DFT results

Task: estimate the DFT (r2SCAN) result for Na₂SnTeO₆ (R3, no. 146).
Answer: cell volume per atom 13.0 Å³/atom
Measurements on Na2SnTeO6 (P21/c) find a volume of 11.35 Å³/atom (diffraction).

Task: estimate the DFT-PBE result for CrAsTe (Pmn2₁, no. 31).
Answer: cell volume per atom 22.2 Å³/atom

Q: What does r²SCAN+U give for Zn₂Fe₃CrO₈ (R3̄m, no. 166)?
A: The cell volume per atom is 10.7 Å³/atom.

Task: estimate the DFT (r2SCAN) result for BaHgZnSb₂ (Pnma, no. 62).
Answer: cell volume per atom 29.9 Å³/atom

Task: estimate the DFT-PBE result for WPt (P4/mmm, no. 123).
Answer: cell volume per atom 15.6 Å³/atom

Q: What does DFT (r2SCAN) give for SrLuScO4 (Cmc21)?
A: The cell volume per atom is 13.3 Å³/atom.

Q: What does DFT (r2SCAN) give for SrLu₂HfO₆ (P2₁, no. 4)?
A: The cell volume per atom is 13.5 Å³/atom.

Q: What does DFT (r2SCAN) give for Th₇C₅ (Immm, no. 71)?
A: The cell volume per atom is 22.3 Å³/atom.

Q: What does DFT (r2SCAN) give for Sr₁₂(O₂)₁₃ (P1̄, no. 2)?
A: The cell volume per atom is 14.7 Å³/atom.

Task: estimate the DFT-PBE result for antimony(III) oxide fluoride (P4̄2₁m, no. 113).
Answer: cell volume per atom 15.7 Å³/atom
Experiment gives SbOF (Pnma) a volume of 16.62 Å³/atom (diffraction).

Task: estimate the DFT (r2SCAN) result for Y₂ZrO₅ (I4̄m2, no. 119).
Answer: cell volume per atom 13.7 Å³/atom

Q: What does DFT (r2SCAN) give for KTaO2(TeO3) (P21/m)?
A: The cell volume per atom is 16.6 Å³/atom.

Q: What does r²SCAN+rVV10 give for K4Ra2SnAs4 (Cc)?
A: The cell volume per atom is 35.7 Å³/atom.

Q: What does r²SCAN+rVV10 give for BaOs2Ge2 (I4/mmm)?
A: The cell volume per atom is 20.6 Å³/atom.

Task: estimate the DFT (r2SCAN) result for CsTl₄F₅ (I4̄, no. 82).
Answer: cell volume per atom 23.2 Å³/atom

Task: estimate the DFT (r2SCAN) result for Ba2GeP4 (I-42d).
Answer: cell volume per atom 26.9 Å³/atom

Task: estimate the r²SCAN+rVV10 result for CaBiO2Cl (Cmcm).
Answer: cell volume per atom 18.2 Å³/atom

Task: estimate the DFT (r2SCAN) result for EuCuBeSi₂ (I4̄m2, no. 119).
Answer: cell volume per atom 15.9 Å³/atom

Q: What does DFT (r2SCAN) give for Cs₂CdSn (Cmcm, no. 63)?
A: The cell volume per atom is 46.8 Å³/atom.

Q: What does DFT (r2SCAN) give for Nb₂Ni₆Be₉Ga₂ (R3̄m, no. 166)?
A: The cell volume per atom is 10.3 Å³/atom.

Task: estimate the DFT-PBE result for CaCu2O4 (I41/a).
Answer: cell volume per atom 11.4 Å³/atom

Task: estimate the DFT (r2SCAN) result for Fe₈Ge (R3̄, no. 148).
Answer: cell volume per atom 11.9 Å³/atom

Q: What does DFT-PBE give for TlAg₃Te₂ (P6̄, no. 174)?
A: The cell volume per atom is 26.6 Å³/atom.

Q: What does DFT (r2SCAN) give for phosphorus nitride imide (C2, no. 5)?
A: The cell volume per atom is 13.8 Å³/atom.